MnPd2In (space group Fm-3m) / MACE-MPA-0 (machine-learned potential) (remark: without LO-TO splitting) / ω_max(Γ) 157 cm^-1
Li2CN2 (space group R-3m) / HSE06 / volume 10.6 Å³/atom [experiment: Li2CN2 (I4/mmm): volume = 11.78 Å³/atom (diffraction)]